Calculated properties

Formula  Symmetry  experimental value  Theory  Remark  Energy of formation [eV per atom]
GeTe  F-43m  GeTe (R3m): formation enthalpy -49.6 kJ/mol (at 298 K)  rVV10  -  0.15
Sr7CaHf8O24  Pm-3m  -  DFT (PBE)  doubtful  -3.36
Ti2MoN3  Immm  -  vdW-DF-cx  doubtful: it includes the strain energy of another functional's geometry  -1.47
Na3Ag2NiO4  Pmn2_1  -  PBE+U  -  -0.98
La2ScAlO6  P4/mmm  -  PW91  -  -3.36
NiCu3Al8  C2  -  SevenNet-0 (machine-learned potential)  -  -0.26
TiSiC2  P6_3mc  -  optB88-vdW  doubtful: it includes the strain energy of another functional's geometry  -0.20
ZrWC  P3m1  -  PW91  doubtful: it includes the strain energy of another functional's geometry  -0.40
TiPdGe  P-62m  -  DFT (PBE)  doubtful: it includes the strain energy of another functional's geometry  -0.67
LiSrN  P42/mmc  -  DFT (PBEsol)  -  -0.79
InAlPSb  Pmm2  -  AM05  doubtful: it includes the strain energy of another functional's geometry  -0.16
Sn5C4Ge  Imm2  -  PBEsol+D3(BJ)  doubtful: it includes the strain energy of another functional's geometry  0.69
InGaS2  R3m  -  DFT (LDA)  -  -0.68
BeMg3Hg3Se7  R3m  -  SevenNet-0 (machine-learned potential)  -  -0.67
HfSi3C2Ge2  P3m1  -  DFT (LDA)  doubtful: it includes the strain energy of another functional's geometry  0.09
CrMnB8  P2/m  -  WC  doubtful: it includes the strain energy of another functional's geometry  -0.37